Measurements on unstrained Cu (Fm-3m) find a plasma energy of 8.8 eV (Drude fit to optical data), a plasma energy of 9.04 eV (unscreened Drude value) and a plasma energy of 8.4 eV (300 K, infrared Drude fit). We ran PBE on Cu [Fm$\bar{3}$m] (-2.25% isotropic strain within the (001) plane) and found that its average DOS within approximately ±0.2 eV of the Fermi level is 0.301 states/eV per atom, its Fermi-surface average of v$_F$ is 10.95 10⁵ m/s, its unscreened plasma energy averaged over polarisation directions is 8.984 eV, its basal-plane Drude plasma energy ħω_p is 8.965 eV, its ω$_p$ ∥ c is 9.022 eV and its direction-averaged resistivity scaling figure of merit (ρ$_{0λ}$) is 6.691 10⁻¹⁶ Ω m².

Experiment gives SnCu (P63/mmc) a volume of 19.33 Å³/atom (diffraction). When NiAs-type SnCu is calculated with vdW-DF-cx, the volume is 18.8 A^3/atom.

When titanium molybdenum nitride (TiMoN) [R3m] is calculated with LDA, the ΔE$_f$ is -1.07 eV atom⁻¹.

In the lab, unstrained MgO (Fm-3m) shows a volume of 9.35 Å³/atom (300 K, diffraction). We ran PBE on rock salt MgO (-1.2% isotropic strain within the (111) plane) and found that its volume is 9.6 A^3/atom.

When NaCl-type ScP is calculated with PBEsol, the unscreened plasma energy averaged over polarisation directions is 3.246 eV, the direction-averaged resistivity scaling figure of merit (ρ$_{0λ}$) is 35.04 10⁻¹⁶ Ω m², the Poisson's ratio (Voigt–Reuss–Hill average) is 0.239, the longitudinal sound speed in the polycrystalline material is 7.426 km s⁻¹, the shear sound speed (polycrystalline) is 4.348 km s⁻¹ and the Debye temperature from elastic constants is 546.8 K.

We ran LDA on magnesium cadmium selenide (MgCdSe$_2$) [R3m] (in the unit cell of MgZnSe$_2$) and found that its theoretical band gap is 1.67 eV.

We ran PW91 on body-centered tetragonal In and found that its in-plane ρλ product is 7.532 10⁻¹⁶ Ω m² and its ρλ along the c-axis is 7.931 10⁻¹⁶ Ω m².

When the Pt-Al compound PtAl$_5$ [P4/mmm] is calculated with SevenNet-l3i5 (machine-learned potential), the ΔE$_f$ is -0.35 eV atom⁻¹.

When TaNbC [P3m1] is calculated with WC, the average DOS within approximately ±0.2 eV of the Fermi level is 0.300 states/eV per atom and the Fermi-surface average of v$_F$ is 3.504 10⁵ m/s.

We ran SCAN on α-KHF$_2$ [I4/mcm] (remark: doubtful) and found that its orientationally averaged effective hole mass (harmonic average) is 4.829 m0.

When ThCr2Si2-type LaIr$_2$Si$_2$ is calculated with PBEsol (remark: without LO-TO splitting), the highest optical phonon frequency at Γ is 414 cm-1.

Measurements on BAs (F-43m) at ambient pressure find a = 4.777 Å and a density of 5.22 g/cm³. When cubic BAs (at 2.5 GPa) is calculated with PBEsol, the length of lattice vector a is 4.753 Å, the crystal density is 5.302 g/cm³, the average nearest-neighbour interatomic distance is 2.058 Å, the shortest bond length from As to its first coordination sphere is 2.058 Å, the maximum distance from As to its first-shell neighbors is 2.058 Å and the relative volume change is -1.694 %.